Simulation summary

compound & symmetry & case & functional & average volume per atom [Å^3/atom] & measured \\
\hline
Y6Sb3AsSe2 & C2 & - & DFT-PBEsol & 26.0 & - \\
Al1 C1 La1 N2 O2 & P3m1, No. 156 & - & vdW-DF3-opt1 & 13.1 & - \\
Fr2LuAgI6 & Fm-3m & - & OFR2 & 41.4 & - \\
Ag1 S1 Sb1 & C2/m, No. 12 & under an applied pressure of 6 GPa & DFT (LDA) & 20.2 & - \\
anti-rutile Ti₂N & - & - & MACE-MPA-0 (machine-learned potential) & 12.3 & volume = 12.37 Å³/atom (diffraction) \\
ZrPdAuAl & Imm2 & - & PET-OMAD-S (machine-learned potential) & 17.0 & - \\
ZnGeSe3 & R-3 & - & MACE-MPA-0 (machine-learned potential) & 25.1 & - \\
Mo1 W5 & P4/mmm, No. 123 & - & PET-OMat-S (machine-learned potential) & 16.1 & - \\
SrIrRhO6 & P312 & - & DFT-r2SCAN & 13.8 & - \\
α-V₂O₅ & Pmmn, No. 59 & +3% (100) biaxial strain & DFT-PBEsol & 13.2 & unstrained V2O5 (Pmmn): volume = 12.80 Å³/atom (292 K, diffraction) \\
ordered Zn₀.₂₅Cd₀.₇₅S & Pm3̄m, No. 221 & - & DFT-r2SCAN & 19.4 & - \\
Al1 Hf5 & Cmmm, No. 65 & - & DFT-HSE06 & 21.4 & - \\